[LAK] Y3ScIn4Al4N12 [P3m1], C substituting for N (site 4 of 6), 1 in 12: maximum site-projected spin moment = 0.262 μ_B
[GGA-PBE] ordered CrI1.5Br1.5, isolated sheet: maximum site-projected spin moment = 2.816 μ_B
[GGA-PBE] Bi2FeAlO6 [R3, rhombohedral]: maximum site-projected spin moment = 3.931 μ_B
[HSE03] AlInGa2Cu2O8 [Pm]: maximum site-projected spin moment = 0.800 μ_B
[GGA-PBEsol] ZnMn2O4 [I41/amd] (remark: not the ground state): maximum site-projected spin moment = 3.177 μ_B
[GGA-PBE] GaAlB4N6 [P3m1], neutral N vacancy (site 3 of 6), 48-atom cell: maximum site-projected spin moment = 0.111 μ_B
[r2SCAN+rVV10] CrAlO2Cl2 [Pmm2]: maximum site-projected spin moment = 2.395 μ_B
[GGA-PBEsol] CrTaO4 [Cmmm], under -3% of biaxial strain in the (001) plane ({001} on the underlying tetragonal axes): maximum site-projected spin moment = 2.969 μ_B
[LDA] manganese monoselenide [R-3m, rhombohedral]: maximum site-projected spin moment = 4.218 μ_B
[LDA] manganese thiophosphate [C2/m, monoclinic]: maximum site-projected spin moment = 4.275 μ_B [experiment: ordered moment 4.43 μB (for Mn, by neutron diffraction)]
[GGA-PBEsol] B2 FeCo [Pm-3m, cubic]: maximum site-projected spin moment = 2.755 μ_B, ħω_p (directional average) = 6.507 eV, product of resistivity and electron mean free path, averaged over directions = 7.378 10⁻¹⁶ Ω m² [experiment: ordered moment 2.8 μB (for Fe, ordered alloy, approximate, neutron diffraction and magnetization)]
[LDA] Co3Au [Pm-3m, cubic], (111) facet, 8.4 Å film: maximum site-projected spin moment = 1.745 μ_B
[LDA] GeCr2SiTe6 [R3], sheet, 2 layers: maximum site-projected spin moment = 2.737 μ_B
[LDA+U] chromium phosphorus tetrasulfide [C2/m, monoclinic]: maximum site-projected spin moment = 3.154 μ_B [experiment: ordered moment 2.8 μB (for Cr, give or take 0.1, at 3 K, by neutron diffraction, on a powder)]
[r²SCAN] SbNiO3 [R3]: maximum site-projected spin moment = 1.616 μ_B
[GGA-PBE] Ba3NBi [Pm-3m, cubic], C-for-N substitution (CN), 25% C (remark: doubtful): maximum site-projected spin moment = 0.633 μ_B
[GGA-PBE] layered perovskite dipotassium nickel tetrafluoride: maximum site-projected spin moment = 1.593 μ_B [experiment: ordered moment 2 μB (K2NiF4 type, for Ni)]
[GGA-PBE] RuFeCl6 [R3], sheet, 2 layers: maximum site-projected spin moment = 3.815 μ_B
[GGA-PBEsol] CeAuSb2 [P4/nmm, tetragonal], (100) facet, 6.6 Å film: maximum site-projected spin moment = 0.635 μ_B
[PBE+D3(BJ)] SiS2-type beryllium dibromide, B-for-Be substitution (BBe), 25% B (remark: doubtful): maximum site-projected spin moment = 0.360 μ_B
[r2SCAN+D3(BJ)] W3MoSe8 [P-6m2], neutral W vacancy (site 2 of 2), 36-atom cell: maximum site-projected spin moment = 0.000 μ_B
[PBE+D3(BJ)] NiClI [R3m, rhombohedral], isolated sheet, 2 layers: maximum site-projected spin moment = 1.349 μ_B
[r²SCAN] Ta3VO10 [Pm, monoclinic], N-for-O substitution (N_O) (site 2 of 10), 10% N (remark: doubtful): maximum site-projected spin moment = 0.627 μ_B
[GGA-PBE] SrMnO3 [I4/mcm]: maximum site-projected spin moment = 2.547 μ_B [experiment: SrMnO3 (Pm-3m): ordered moment 2.6 μB (for Mn, 77 K, neutron diffraction)]